DFT results

Compound  Space group  Case  Theory  Remark  Result  experimental value
CoNi2Pt3  C2/m  (100) surface, 6.5 Å slab  DFT-HSE06  -  net moment 0.99 μB/atom  -
ordered Ba0.5Ca0.5S  P6_3/mmc  Pb-for-Ca substitution, 1 out of 8  MACE-MPA-0 (machine-learned potential)  -  substitution energy 3.12 eV  -
Fe2Al  I4/mmm  (100) surface, 4.3 Å film  r2SCAN+rVV10  -  work function 3.93 eV  -
MoTiV4  Cmmm  -  RPA@r2SCAN  -  energy of mixing from V5Mo and Ti5Mo in the Cmmm structure 24.52 meV/atom  -
In4O9PZn4  Cm  near pair  mBEEF  doubtful: it includes the strain energy of another functional's geometry  interaction energy of the pair (negative for attraction) -1.253 eV  -
Ba3Zn2P4  C2/m  (010) surface, 8.6 Å film  DFT-PBEsol  -  electron affinity 2.63 eV  -
SnSb4Se7  P-3m1  P substituting for Se (site 4 of 4), 1 in 28  r2SCAN+rVV10  -  calculated gap between filled and empty levels 0.000 eV  -
BaAu2BiSb  P4/nmm  (100) surface, 9.9 Å film  DFT-HSE06  -  density of states within about 0.2 eV of the Fermi level 0.264 states/eV per atom  -
Mo4PtTa5  P4/mmm  (110) surface, 9.1 Å slab  vdW-DF3-opt2  doubtful  density of states within about 0.2 eV of the Fermi level 0.753 states/eV per atom  -
CGe3Si2  P3m1  -  DFT-HSE06  -  density of states within about 0.4 eV of the Fermi level 0.057 states/eV per atom  -
Cu2GeTe4Tl2  Fmm2  (110) surface, 12.4 Å slab  HISS  -  calculated smallest direct gap 1.466 eV  -
LaPt2PdSi2  P-3m1  -  DFT-PBEsol  without LO-TO splitting  top optical phonon 326 cm-1  -
CrCs2F6  Fm-3m  -  DFT-PBEsol  -  volume 19.6 Å³/atom  volume = 20.40 Å³/atom (diffraction)
MgSn2Y  I-42m  neutral Mg antisite on the Y site (12-fold site), calculated in a cell of 32 atoms  r2SCAN+rVV10  -  density of states within about 0.4 eV of the Fermi level 0.267 states/eV per atom  -
S2TeZn3  R3m  neutral O interstitial defect, calculated in a cell of 24 atoms  DFT-r2SCAN  -  largest shift of a host atom 0.555 Å  -
Ni3RhSi2  Pmc2_1  (010) surface, 13.8 Å slab  DFT-HSE06  -  calculated band gap 0.00 eV  -
As2BK3  C2/c  S-for-As substitution, 1 out of 8  DFT-PBEsol  -  net spin moment of the cell 0.997 μB; largest spin moment on one atom 0.167 μB  -
Ni3Pt13  Amm2  neutral vacant Pt site (site 6 of 7), calculated in a cell of 32 atoms  DFT (LDA)  -  density of states within about 0.4 eV of the Fermi level 1.563 states/eV per atom; spin polarisation near the Fermi level -18.78 %; net spin moment of the cell 9.188 μB; largest spin moment on one atom 0.813 μB  -
Nb3Rh  Pm-3n  Pd substituting for Nb, 1 in 24  DFT-r2SCAN  -  density of states within about 0.4 eV of the Fermi level 0.834 states/eV per atom  -
AlMgNY2  P4/mmm  C-for-N substitution, 1 out of 8  MACE-MPA-0 (machine-learned potential)  -  substitution energy 2.67 eV  -
Fe2Pt3Al  Cmmm  (010) surface, 17.5 Å film  HISS  doubtful: it includes the strain energy of another functional's geometry  surface energy 2.01 J/m2  -
F6GaNiTl  P312  (11-20) surface, 5.2 Å slab  r2SCAN+rVV10  -  largest spin moment on one atom 1.715 μB  -
fluorite-type PtSn2  -  Ca-for-Pt substitution, 1 out of 8  DFT-r2SCAN  -  lattice constant a 6.575 Å; mean distance from the doped site to its 8 nearest neighbours 3.004 Å; change in volume per atom 4.425 %  -
ordered Zr0.5Ti0.5Se2  P2/m  Na-for-Ti substitution, 25% Na substitution  LAK  -  density of states within about 0.4 eV of the Fermi level 0.411 states/eV per atom  -